Computed values

| crystal | space group | case | functional | result | expt. |
|---|---|---|---|---|---|
| SrCuOS | Pmmm, no. 47 | - | r²SCAN | avg. Fermi velocity vF 5.697 10⁵ m/s | - |
| CsRb3Fe2O5 | C2/c, no. 15 | - | PBE+U | formation energy per atom -1.67 eV/atom | - |
| trigonal Te | P3121 | +1% biaxial strain in the (0001) plane | r²SCAN | softest optical mode frequency at q = 0 (negative if unstable) 80.27 cm-1 | - |
| MoRu2Ir2Al4 | P3m1, no. 156 | -1.5% uniaxial deformation along [0001] | r²SCAN | length of lattice vector a 4.112 angstrom; c-axis length 10.32 angstrom; density ρ 8.684 g/cm³; average nearest-neighbour interatomic distance 2.488 angstrom; shortest Mo nearest-neighbour distance 2.499 angstrom; longest Mo–X distance (X = first-shell neighbor) 2.654 angstrom | - |
| MoO3-II | P21/m | +1.6% uniaxial strain along [010] | GW (G0W0@PBE) | calculated energy band gap 3.04 eV | unstrained MoO3 (α): band gap = 3.0 eV (approximate, reported values vary from 2.7 to 3.2 eV) |
| NiAs-type titanium monoantimonide | P6_3/mmc, no. 194 | +2% uniaxial deformation along [0001] | PET-OMat-S (machine-learned potential) | volume 22.4 Å³/atom | unstrained TiSb (P63/mmc): volume = 22.91 Å³/atom (diffraction) |
| AgPd | P3m1, no. 156 | +1.2% isotropic strain within the (11-20) plane | GGA-PBE | length of lattice vector a 2.864 angstrom; c-axis length 9.488 angstrom; density ρ 10.68 g/cm³; average nearest-neighbour interatomic distance 2.816 angstrom; shortest Pd nearest-neighbour distance 2.816 angstrom; longest Pd–X distance (X = first-shell neighbor) 2.874 angstrom | - |
| B11 TiAg | - | +1.6% isotropic strain within the (110) plane | r²SCAN | density of states within about 0.2 eV of the Fermi energy 0.426 states/eV per atom; avg. Fermi velocity vF 3.896 10⁵ m/s; strain energy 2.425 meV atom⁻¹; direction-averaged in-plane stress σip (positive for tension) 1.536 GPa | - |
| ordered Hf0.5Ti0.5S2 | P-3m1, no. 164 | +2.4% strain along [0001], no Poisson relaxation | optB88-vdW | directionally averaged hole effective mass (harmonic mean) 0.233 m₀; strain energy 1.549 meV atom⁻¹; uniaxial stress (tension positive) 0.923 GPa | - |
| CaZn3O4 | Cm, no. 8 | - | MACE-MPA-0 (machine-learned potential) | volume 13.7 Å³/atom | - |
| BaCaTi2O6 | P4/mmm | - | GGA-PBEsol | calculated minimum direct energy gap 2.038 eV | - |
| CaFeO2 | P4/mmm | - | CHGNet 0.3.0 (machine-learned potential) | single-crystal elastic constant C44 15.82 GPa; VRH Poisson's ratio 0.309; longitudinal sound velocity vl (polycrystalline) 5.646 km/s; shear sound speed (polycrystalline) 2.966 km/s; θD^el 421.3 K | - |
| Cs6CoZnCl10 | I-42m | -0.8% uniaxial strain along [110] | PET-OMat-S (machine-learned potential) | strain energy 0.095 meV atom⁻¹; uniaxial stress (tension positive) -0.108 GPa | - |
| 27R-silicon carbide | - | +1% isotropic strain within the (0001) plane | GGA-PBEsol | directionally averaged hole effective mass (harmonic mean) 0.619 m₀; strain energy 3.724 meV atom⁻¹; direction-averaged in-plane stress σip (positive for tension) 5.732 GPa | unstrained SiC (6H, P63mc): hole mass = 1 m_e |
| LiZn2InSe4 | I-42m, no. 121 | under 0.5 GPa | LDA | calculated energy band gap 1.18 eV | - |
| LiGaSiO4 | C2/m, no. 12 | under 12 GPa | r²SCAN | calculated minimum direct energy gap 5.050 eV | - |
| LaAu3SiAl | P2/m | -1.5% uniaxial strain along [100] | PET-MAD-S 1.6 (machine-learned potential) | volume 19.5 Å³/atom | - |
| CSi3 | R3m, no. 160 | - | r²SCAN | density of states within about 0.2 eV of the Fermi energy 0.133 states/eV per atom | - |
| InCuO | C2/c, no. 15 | under 8 GPa | r²SCAN | density of states within about 0.4 eV of the Fermi energy 0.171 states/eV per atom | - |
| KInP2S7 | C2, no. 5 | -1.5% isotropic strain within the (010) plane | r²SCAN | directionally averaged hole effective mass (harmonic mean) 1.354 m₀; strain energy 1.886 meV atom⁻¹; direction-averaged in-plane stress σip (positive for tension) -0.749 GPa | - |
| Eu6Ir6P17 | I-43m, no. 217 | - | PBE+U | magnetic moment 1.42 μB per atom | - |
| Li2TaNbO6 | R3, no. 146 | +0.8% uniaxial deformation along [0001] | GGA-PBEsol | directionally averaged hole effective mass (harmonic mean) 1.826 m₀ | - |
| CaAgZn | C2/m, no. 12 | -1.5% isotropic strain within the (001) plane | PET-OMAD-S (machine-learned potential) | volume 20.8 Å³/atom | - |
| SnBiSbSe4 | - | 2D slab | PET-MAD-S 1.6 (machine-learned potential) | softest optical mode frequency at q = 0 (negative if unstable) 29.25 cm-1 | - |